Simulation summary

At the HSEsol level, a sheet of Bi (remark: doubtful: the k-points may have missed a band edge, or a crossing of bands) shows an ionization potential of 4.20 eV.
According to PBEsol, cubic antiperovskite Na$_{3}$OCl (-2% (111) biaxial strain) has a lattice constant a of 4.446 Å, a density of 2.278 g/cm³, a mean distance to the nearest neighbour of 2.399 Å, a shortest distance from O to its first shell of neighbours of 2.223 Å, a longest distance from O to its first shell of neighbours of 2.223 Å and a strain normal to the (111) plane of 1.506 %. When unstrained Na3OCl (antiperovskite, Pm-3m) is measured, a = 4.496 Å.
According to PET-OMat-S (machine-learned potential), trigonal Cd$_{3}$Zn$_{3}$TeS$_{2}$Se$_{3}$ (P31m, No. 157) has a lowest optical phonon at the zone centre (negative if imaginary) of 41.86 cm⁻¹.
According to HSE06@PBE, monoclinic MgBeS$_{4}$ (P2$_{1}$/c, No. 14) has a calculated smallest direct gap of 3.162 eV.
According to MACE-MPA-0 (machine-learned potential), Pb2TiSnO6 (Amm2) has a volume of 13.7 Å³ per atom.
At the GW (G₀W₀@PBE) level, orthorhombic GaBN$_{2}$ (Pmm2, No. 25) (at a pressure of 3 GPa) shows a calculated band gap of 3.60 eV.
According to AM05, Heusler Co2MnGa (Fm-3m) has a net moment of 1.03 μB per atom. When it is measured, the saturation moment per atom is 1.012 μB (L21 full Heusler (Cu2MnAl type), magnetometry).
At the rev-vdW-DF2 level, WMoO6 (Pm) shows a lattice constant a of 3.842 Å, a lattice constant b of 3.740 Å, a lattice constant c of 7.292 Å, a density of 6.128 g/cm³, a mean distance to the nearest neighbour of 1.788 Å and a β of the conventional cell of 103.6 °.
At the PBE level, tetragonal PtSi (P4/nmm, No. 129) (remark: doubtful) shows a mean distance to the nearest neighbour of 2.434 Å and a lattice constant a of 3.449 Å.
According to r²SCAN, La2HfN2O2 (P-6m2) has a density of 7.630 g/cm³, a mean distance to the nearest neighbour of 2.272 Å, a lattice constant a of 3.596 Å, a lattice constant c of 10.03 Å and a mean distance from the O site to its 4 nearest neighbours of 2.347 Å.
According to PET-OMat-S (machine-learned potential), Li2Pd2PtSN8 (C2/m) (+2.25% shear strain between [010] and [001]) has an energy relative to the unstrained cell of 0.625 meV/atom and a shear stress of 0.748 GPa.
At the rev-vdW-DF2 level, tetragonal Zr$_{2}$Ag (I4/mmm, No. 139) (at a pressure of 1.5 GPa) shows a calculated band gap of 0.00 eV.